First-principles data

LDA gives rhodochrosite (MnCO3) (space group R-3c) a maximum site-projected spin moment of 4.390 μB. In experiments on it, the ordered moment is 5 μB (calcite, for Mn).

PBE predicts that Li2CoGeO4 (space group P2/m, no. 10) (-1% [010] uniaxial strain) has a maximum site-projected spin moment of 2.538 μB, a strain-induced change in total energy of 0.865 meV per atom and a longitudinal stress in uniaxial tension (+) or compression (−) of -2.772 GPa.

PBE+U gives double perovskite La2CoRuO6 a maximum site-projected spin moment of 2.630 μB.

r2SCAN predicts that Ruddlesden-Popper Sr3Mn2O7 has a maximum site-projected spin moment of 2.737 μB.

PBE+U gives Sr3BiCoO6 (space group R-3c, no. 167) a maximum site-projected spin moment of 0.000 μB.

r2SCAN gives In2CoF4 (space group I4/mmm, no. 139) a maximum site-projected spin moment of 2.601 μB, a D(E) averaged from about 0.2 eV below to about 0.2 eV above EF of 0.690 states/eV per atom and a spin polarisation in the vicinity of the Fermi level of -100 %.

MS2 predicts that MnZrO3 (space group R-3) has a maximum site-projected spin moment of 4.503 μB.

PBE+U predicts that AgNi2SbO4 (space group P4/nmm, no. 129) has a maximum site-projected spin moment of 1.780 μB.

PBEsol predicts that a 2D form of MnSb2F12 (uniaxial strain of +0.75% in the sheet plane, transverse to the shortest primitive vector) has a maximum site-projected spin moment of 4.140 μB, a strain-induced change in total energy of 0.081 meV per atom and a 2D uniaxial stress σ (positive in tension) of 0.203 N/m.

mBJ predicts that AgCrSe2 (space group R3m) (spins ferromagnetic) has a maximum site-projected spin moment of 2.833 μB. In experiments on AgCrSe2 (layered R3m, ordered Ag), the ordered moment is 2.58 μB (for Cr, 1.5 K, neutron powder diffraction).

PBE gives CoSbO4 (space group I-4m2, no. 119) (+1.6% biaxial (100) strain at constant perpendicular cell length) (remark: doubtful) a maximum site-projected spin moment of 0.951 μB.

r2SCAN gives BaMnNiF7 (space group C2, no. 5) a maximum site-projected spin moment of 3.750 μB.

PBEsol+U predicts that BaSrMnWO6 (space group F-43m, no. 216) (under 8 GPa) has a maximum site-projected spin moment of 4.210 μB.

r²SCAN+D4 gives Eu3Sb5O12 (space group I-43m, no. 217) a maximum site-projected spin moment of 5.896 μB.

HSE06 gives a 2D form of CoCl2 (uniaxial Δa/a0 = +4%, with a the shortest lattice vector) a maximum site-projected spin moment of 2.647 μB.

HSE06+D3(BJ)-ATM gives LaTiAl2O6 (space group I-42m) (at 1.5 GPa) a maximum site-projected spin moment of 0.749 μB.

HSE06@PBE gives LiLa2RuO6 (space group P21/c) a maximum site-projected spin moment of 1.926 μB. Experiment gives LiLa2RuO6 (P21/c) an ordered moment of 2.2 μB (powder, for Ru, neutron diffraction).

PBE+U gives SrMn2Si2O8 (space group P1, no. 1) a maximum site-projected spin moment of 3.870 μB.

PBE+U gives LiFeS2O8 (space group C2/m, no. 12) (under biaxial strain of -1.5% in the (100) plane) a maximum site-projected spin moment of 4.174 μB. When unstrained LiFeS2O8 (P21/c) is measured, the ordered moment is 4.33 μB (for Fe, 1.85 K, neutron powder diffraction).

LDA gives AgCrHfS4 (space group P2/m, no. 10) (+1.6% [100] uniaxial strain) a maximum site-projected spin moment of 2.632 μB.

r2SCAN predicts that FeNi2P2O8 (space group P21/c, no. 14) has a maximum site-projected spin moment of 3.660 μB.

PBEsol gives Ti2TaNbO8 (space group Pnc2) a maximum site-projected spin moment of 0.415 μB.

PBEsol gives MnCoW2O8 (space group P2, no. 3) (-2.25% [001] uniaxial strain, lateral dimensions fixed) a maximum site-projected spin moment of 4.044 μB, a strain-induced change in total energy of 5.301 meV per atom and a longitudinal stress in uniaxial tension (+) or compression (−) of -6.696 GPa.

r2SCAN gives CsKMnF5 (space group C2/m) a maximum site-projected spin moment of 3.760 μB.